Simulation summary

Compound  Symmetry  Method  Result  expt.
MgAg₅  P-62m, #189  DFT (r2SCAN)  D_calc 8.96 g/cm3; ΔE vs. competing phases 7 meV/atom; cohesion energy 2.76 eV per atom; density of states at the Fermi level 0.27 per eV per atom  -
laitakarite (Bi₄Se₃)  -  rev-vdW-DF2  cell volume per atom 31 Å³ per atom  volume 30.08 Å³/atom (diffraction)